DFT results

Crystal  Symmetry  Case  Theory  Remark  Result  measured
Pb4STe3  C2/m, No. 12  -  DFT-LDA  -  theoretical lowest direct bandgap 0.452 eV  -
CaCuBi  Pnma  (010) surface, 9.2 Å film  HSE06 hybrid DFT  -  theoretical lowest direct bandgap 0.277 eV  -
astatine  Cmce, No. 64  freestanding sheet, 2 layers  HSE12s  -  theoretical lowest direct bandgap 1.628 eV  -
InGaSe3  Cmc21  sheet, 2 layers  HSE06+D3(BJ)  -  theoretical lowest direct bandgap 2.067 eV; hole effective mass mh* harmonically averaged over directions 0.583 mₑ  -
LaCO(010) surface  C2/m, No. 12  4.0 Å film  HSE06@PBE  -  theoretical lowest direct bandgap 5.219 eV  -
hexagonal lanthanum tribromide  P6_3/m, No. 176  -  DFT-LDA  -  theoretical lowest direct bandgap 3.128 eV  band gap 5.9 eV
In2SnSe(110) surface  I-42d, No. 122  6.7 Å film  HSE06 hybrid DFT  -  theoretical lowest direct bandgap 0.648 eV  -
In2PAs  Pca21  (110) surface, 10.3 Å film  HSE06 hybrid DFT  -  theoretical lowest direct bandgap 0.662 eV  -
dicadmium stannate  C2/m, No. 12  -  DFT-LDA  -  theoretical lowest direct bandgap 0.693 eV  -
wurtzite magnesium monosulfide(11-20) surface  -  14.1 Å film  DFT (PBEsol)  -  theoretical lowest direct bandgap 3.362 eV  -
Ga2AlB2As5(11-20) surface  R3m, No. 160  7.5 Å film  HSEsol  -  theoretical lowest direct bandgap 1.725 eV  -
Ba3Mg2As4  C2/m  (010) surface, 6.8 Å film  r2SCAN meta-GGA  doubtful: the gap is so narrow that the bands may be crossed or inverted  theoretical lowest direct bandgap 0.104 eV  -
Sr2CdO3  Immm  -  GW (G0W0@PBE)  -  theoretical lowest direct bandgap 3.230 eV  -
AISe(11-20) surface  R3m, No. 160  4.3 Å film  HSE06 hybrid DFT  -  theoretical lowest direct bandgap 2.808 eV  bulk AgInSe2 (I-42d): band gap 1.24 eV (single crystal, 80 K, optical absorption edge)
alpha-PbO2-type magnesium difluoride(010) surface  -  11.1 Å film  sX-LDA  -  theoretical lowest direct bandgap 8.841 eV  bulk MgF2 (P42/mnm): optical gap 11.8 eV (single crystal, approximate one-photon absorption edge)
CuBiS2(11-20) surface  R-3m, No. 166  8.3 Å film  HSE06 hybrid DFT  -  theoretical lowest direct bandgap 2.467 eV  bulk CuBiS2 (Pnma): band gap 1.65 eV
Li4SrAs2(11-20) surface  R-3m, No. 166  6.6 Å film  HSE06 hybrid DFT  -  theoretical lowest direct bandgap 1.233 eV  -
gallium(III) fluoride  -  (10-10)-oriented slab, about 7 Å thick  TPSS  -  theoretical lowest direct bandgap 4.434 eV  -
Ra2MgF6  I4/mmm  (100) surface, 8.2 Å film  HSE06 hybrid DFT  -  theoretical lowest direct bandgap 7.300 eV  -
Al4PAs3(11-20) surface  P3m1, No. 156  6.0 Å film  HISS  -  theoretical lowest direct bandgap 2.097 eV  -
MgAg2GeS4(100) surface  I-4, No. 82  11.3 Å film  vdW-DF3-opt2  -  theoretical lowest direct bandgap 1.427 eV  -
K2MgSnTe4  I-42m  -  PBEsol+D3(BJ)  -  theoretical lowest direct bandgap 1.030 eV  -
cadmium polonide(110) surface  F-43m, No. 216  11.8 Å film  TASK  -  theoretical lowest direct bandgap 1.443 eV  -
BaAs2Te2Se6(110) surface  P-1, No. 2  4.3 Å film  HSE06 hybrid DFT  -  theoretical lowest direct bandgap 1.842 eV  -
CdHgOSe(100) surface  Pca2_1, No. 29  10.0 Å film  DFT (PBEsol)  -  theoretical lowest direct bandgap 0.544 eV  -
Ga2Al3As5  Cm, No. 8  -  HSE03  -  theoretical lowest direct bandgap 2.011 eV  -
LuCuO2(11-20) surface  R-3m, No. 166  5.1 Å film  HSE06 hybrid DFT  -  theoretical lowest direct bandgap 3.069 eV  -
BaMgO2(100) surface  P4/nmm, No. 129  5.9 Å film  DFT (PBEsol)  -  theoretical lowest direct bandgap 2.540 eV  -
CdZn2O3  I-4m2, No. 119  -  HSE06 hybrid DFT  -  theoretical lowest direct bandgap 1.700 eV  -
hexagonal lanthanum sesquioxide(10-11) surface  P-3m1, No. 164  11.8 Å film  r2SCAN meta-GGA  -  theoretical lowest direct bandgap 1.496 eV  La2O3 (C-form, Ia-3): optical gap 5.6 eV (film, onset of strong absorption, UV absorption edge)
GaAl2BP4(11-20) surface  P3m1, No. 156  5.5 Å film  HSE06 hybrid DFT  -  theoretical lowest direct bandgap 1.155 eV  -
SrCaAg2As2(11-20) surface  P-3m1, No. 164  8.9 Å film  HSE06 hybrid DFT  -  theoretical lowest direct bandgap 0.638 eV  -